| formula | space group | theory | remark | result | observed |
|---|---|---|---|---|---|
| EuRbS₂ | R3̄m | the free ion's multiplets | - | free f ion's effective moment at 300 K 3.1 μB | - |
| MnCrN2 | P4/mmm | r2SCAN | - | density 6.19 g/cm³; cohesive energy 4.80 eV/atom; states at Fermi level 0.165 per eV per atom | - |
| Pt₇Pd₆CoFe₄ | Amm2 | r2SCAN with spin-orbit coupling, self-consistent | - | self-consistent anisotropy constant K in r2SCAN 2.50 MJ/m³; self-consistent anisotropy energy per magnetic atom in r2SCAN 0.807 meV | - |
| BiAlMnSc₂ | P6̄m2 | r2SCAN+rVV10 | - | net moment 0.00 μB per atom | - |
| monoclinic VO₂ | P2₁/c | r2SCAN+U | - | density 4.64 g/cm³; energy above competing phases -9 meV/atom | density = 4.65 g/cm³ |
| V₃CP(010) | Pnma | r2SCAN | - | surface energy 2.31 J/m² | - |
| NbCrYO₆ | P2/c | r2SCAN+U | the magnetic order is undecided | largest atomic moment 2.43 μB; magnetisation 0.23 T; lead of parallel spins over the best other order 0.0 meV per magnetic atom | - |
| Ca2NiN2 | I4/mmm | r2SCAN | - | energy of formation -0.85 eV per atom | - |
| CuFeC₂O₆ | C2/m | r2SCAN+U+rVV10 | - | volume 11.3 Å³ per atom | - |
| Ni₂SrC₂ | Pm | r2SCAN | - | energy of formation -0.01 eV per atom | - |
| Sn₃AlAg₂Ge₃ | Pmma | r2SCAN | - | energy of formation 0.04 eV per atom | - |
| NiPd7B | Pmma | a learned potential, on a structure that the potential relaxed and DFT didn't | - | volume by a learned potential, on a structure that it relaxed and DFT didn't 13.48 Å³ per atom; formation energy by a learned potential, on a structure that it relaxed and DFT didn't -0.134 eV per atom; energy above rivals by a learned potential, on a structure that it relaxed and DFT didn't 31 meV per atom | - |
| PtCs₂(0001) | P3̄m1 | r2SCAN | - | ionization potential 2.14 eV | - |
| WV₂O₇ | Cm | r2SCAN+U+rVV10 | - | net moment 0.00 μB per atom | - |
| CrF₃ | P2₁/c | r2SCAN+U | - | bulk modulus 41 GPa | CrF3 (R-3c): bulk modulus = 29.2 GPa (high-pressure neutron powder diffraction) |
| AuGeN | P21/m | the learned potential PET-MAD, at its own relaxed structure and not DFT's | - | volume in a learned potential, at its own relaxed structure 15.15 Å³ per atom; formation energy in a learned potential, at its own relaxed structures -0.030 eV per atom; energy above rivals in a learned potential, at its own relaxed structures 62 meV per atom | - |